formula	space group	system	method	volume [Å³/atom]	experiment
Be$_{3}$Cd$_{5}$S$_{8}$	No. 160	-	PET-MAD-S 1.6 (machine-learned potential)	21.0	-
B19 WIr	No. 51	-	LDA	14.6	volume = 14.78 Å³/atom (diffraction)
PtAg	Pmmn	-	PBEsol	15.8	-
ordered GaAs$_{0.8}$Sb$_{0.2}$	No. 44	-	PET-OMat-S (machine-learned potential)	25.0	-
Ta2W2MoN5	P3m1	+1.6% uniaxial strain along [0001]	r²SCAN	10.5	-
LiCu$_{3}$SSe	No. 156	-	r²SCAN	20.5	-
La$_{2}$Rh$_{2}$Au	No. 10	-	PET-OMat-S (machine-learned potential)	23.5	-
Au$_{5}$In	No. 189	-	HSE06	18.1	-
CrB-type yttrium monosilicide	-	+1.5% equibiaxial strain in (100)	MACE-MPA-0 (machine-learned potential)	22.2	-
BaCdCu$_{2}$Zn	No. 119	-	HSE06	22.7	-
magnesium sulfide (MgS)	No. 160	-	r²SCAN	22.7	MgS (Fm-3m): volume = 17.61 Å³/atom (diffraction)
BaSrAgGe	No. 160	-	HSE06	40.0	-
Mg2PAs3	Cmc21	-	PET-OMAD-S (machine-learned potential)	24.2	-
MgTiGa$_{2}$	No. 123	+1.6% strain applied along the [001] axis	HSE06	16.3	-
YCuS2	P2/m	-	PET-OMat-S (machine-learned potential)	20.5	YCuS2 (Pnma): volume = 21.06 Å³/atom (diffraction)
CaClI	No. 12	-1.5% strain applied along the [001] axis	rVV10	33.8	-